Computed values

formula  space group  system  theory  theoretical band gap [eV]  experiment
monoclinic ordered Si<sub>0.5</sub>Ge<sub>2.5</sub>Sb<sub>4</sub>  Pm  -  r2SCAN+rVV10  0.00  -
rhombohedral In<sub>2</sub>CTe  R3m  uniaxial strain ∥ [0001]: +1.5%  WC  0.00  -
zinc-blende cadmium monosulfide  F-43m  +1.5% biaxial strain in (110), no Poisson relaxation  PBE0  2.50  unstrained CdS (sphalerite, F-43m): band gap 2.4 eV
cubic lanthanum aluminium oxide  Pm-3m  -  hybrid DFT (HSE06)  4.82  LaAlO3 (perovskite): band gap 5.6 eV (d-state bandgap)
bcc Fe  Im-3m  at 8 GPa  RPBE  0.00  Fe (Im-3m) at ambient pressure: band gap 0 eV (a metal, no gap)
trigonal Bi<sub>5</sub>AsSe<sub>4</sub>Te<sub>5</sub>  P3m1  -  PBE+D3(BJ)  0.15  -
Mg2BrCl3  Pm  -  HSE06@PBE  6.14  -
monoclinic GeSn<sub>2</sub>N<sub>4</sub>  Pm  -  HSE06@PBE  1.66  -
tetragonal sodium lanthanum titanate  P4/mmm  -  DFT (PBEsol)  1.88  -
4H-zinc monosulfide  -  -  HSE06@PBE  3.17  band gap 3.85 eV (4H)
monoclinic LaCuS<sub>2</sub>  P2<sub>1</sub>/c  external pressure of 8 GPa  B3LYP  2.52  -
orthorhombic Sn<sub>2</sub>SiGeTe<sub>8</sub>  Pmmm  -  DFT (r2SCAN)  0.00  -
CoPtAl2  P4/mmm  -  DFT-LDA  0.00  -
SnGeSeTe  -  2D sheet, +0.8% in-plane uniaxial strain perpendicular to the shortest lattice vector  PBE+D3(BJ)  0.81  -
trigonal ordered GeS<sub>1.25</sub>Se<sub>0.75</sub>  P3m1  fixed Sn<sub>4</sub>S<sub>5</sub>Se<sub>3</sub> cell  DFT-LDA  0.00  -
rock-salt stannous telluride  -  +2% equibiaxial strain in (110)  hybrid DFT (HSE06)  0.00  unstrained SnTe (NaCl type, Fm-3m): band gap 0.18 eV (300 K)
cubic dimagnesium silicide  -  -  HSEsol  0.54  band gap 0.77 eV (antifluorite, 0 K, indirect)
tetragonal SrTiN<sub>2</sub>  P4/nmm  external pressure of 20 GPa  GW (G0W0@PBE)  1.65  SrTiN2 (P4/nmm) at ambient pressure: band gap 1.63 eV (polycrystal, optical absorption edge)
orthorhombic ordered Sn<sub>2.25</sub>Si<sub>0.75</sub>O<sub>4</sub>  C222  -  r2SCAN+rVV10  1.48  -
cubic thallium lead triiodide  Pm-3m  -  GW (G0W0@PBE)  1.72  TlPbI3 (Cmcm): band gap 2.25 eV (single crystal)
tetragonal Sc<sub>2</sub>ZnSi  P4/mmm  -  DFT (PBE)  0.00  -
monoclinic CaGa<sub>4</sub>O<sub>7</sub>  C2/c  -  DFT (PBE)  2.50  -
trigonal CeOTe  P3m1  -0.8% equibiaxial strain in (11-20)  DFT-LDA  0.00  -
monoclinic NiPdGe<sub>2</sub>Co<sub>4</sub>O<sub>8</sub>  C2/m  -  DFT (PBE)  0.00  -